We ran r2SCAN+rVV10 on triclinic C6H12N6O10Zn in P-1 and found that its mean atomic volume is 9.0 A^3/atom. In the lab, it shows a volume of 9.57 Å³/atom (220 K, diffraction).
We ran r2SCAN+rVV10 on triclinic C6H7O3F in P1 and found that its mean atomic volume is 7.9 A^3/atom. Measurements on it find a volume of 8.39 Å³/atom (150 K, diffraction).
We ran r2SCAN meta-GGA on rhombohedral Ba8PtAu4 in R-3m and found that its mean atomic volume is 44.4 A^3/atom.
We ran r2SCAN meta-GGA on orthorhombic Ni8AlGe2 in Immm and found that its mean atomic volume is 11.6 A^3/atom.
We ran r2SCAN+U+rVV10 on triclinic HgMoCl6 in P-1 and found that its mean atomic volume is 25.7 A^3/atom.
When tetragonal Ti10GaSb5 in I422 is calculated with r2SCAN meta-GGA, the mean atomic volume is 18.1 A^3/atom.
We ran r2SCAN+rVV10 on tetragonal Ba3HfS5 in I4/mcm and found that its mean atomic volume is 28.4 A^3/atom.
We ran r2SCAN+rVV10 on KLiTiSe3 in C2/c and found that its mean atomic volume is 24.9 A^3/atom.
When tetragonal SrMgGaSn2 in I-4m2 is calculated with r2SCAN meta-GGA, the mean atomic volume is 27.2 A^3/atom.
We ran r2SCAN+rVV10 on triclinic C16H4N2S2F6 in P-1 and found that its mean atomic volume is 11.5 A^3/atom. Experiment gives it a volume of 11.86 Å³/atom (93 K, diffraction).
We ran r2SCAN+rVV10 on K3AgPu2Se6 in C2/m and found that its mean atomic volume is 28.4 A^3/atom.
We ran r2SCAN meta-GGA on YMg6Hf in Cmmm and found that its mean atomic volume is 23.3 A^3/atom.
We ran r2SCAN+U on orthorhombic CuMgPt2O6 in Cmmm and found that its mean atomic volume is 10.8 A^3/atom.
We ran r2SCAN meta-GGA on CuSbTe in P213 and found that its mean atomic volume is 23.4 A^3/atom.
We ran r2SCAN meta-GGA on orthorhombic Nb14WFe in Cmmm and found that its mean atomic volume is 17.5 A^3/atom.
When orthorhombic Pd5Pt6Al in Cmmm is calculated with r2SCAN meta-GGA, the mean atomic volume is 14.9 A^3/atom.
We ran r2SCAN+U on monoclinic Ba3V4(PO4)6 in P21 and found that its mean atomic volume is 13.2 A^3/atom.
We ran r2SCAN meta-GGA on tetragonal Nb2Pd9Au in P4/mmm and found that its mean atomic volume is 15.4 A^3/atom.
When KTlBaCl6 in P-31c is calculated with r2SCAN+rVV10, the mean atomic volume is 32.4 A^3/atom.
We ran r2SCAN+rVV10 on monoclinic SnSiTe3 in C2/m and found that its mean atomic volume is 33.8 A^3/atom.
When monoclinic Li3PmBi2S6 in C2/m is calculated with r2SCAN meta-GGA, the mean atomic volume is 21.7 A^3/atom.
When monoclinic C14H10CdN12S2 in C2/c is calculated with r2SCAN+rVV10, the mean atomic volume is 11.8 A^3/atom.
We ran r2SCAN meta-GGA on monoclinic TiMo5 in C2/m and found that its mean atomic volume is 15.6 A^3/atom.
When hexagonal AgMnS2 in P63/mmc is calculated with r2SCAN meta-GGA, the mean atomic volume is 20.1 A^3/atom.
When monoclinic Mn6Ga3C2N in C2/m is calculated with r2SCAN meta-GGA, the mean atomic volume is 11.7 A^3/atom.
When tetragonal RhMoO4 in I41md is calculated with r2SCAN+U, the mean atomic volume is 10.9 A^3/atom.
When monoclinic CaPu(PO4)2 in C2/m is calculated with r2SCAN+U, the mean atomic volume is 13.5 A^3/atom.
We ran r2SCAN meta-GGA on monoclinic Ni4Ge3Si in P21/m and found that its mean atomic volume is 12.9 A^3/atom.
When Sc3SeS3 in I4132 is calculated with r2SCAN meta-GGA, the mean atomic volume is 21.1 A^3/atom.
When triclinic Tl4H4Te2O10·10H2O in P-1 is calculated with r2SCAN+rVV10, the mean atomic volume is 10.2 A^3/atom.
When tetragonal CaZn4Al2 in I4/mmm is calculated with r2SCAN meta-GGA, the mean atomic volume is 17.0 A^3/atom.
We ran r2SCAN+rVV10 on monoclinic CaHCl3 in P21/c and found that its mean atomic volume is 21.1 A^3/atom.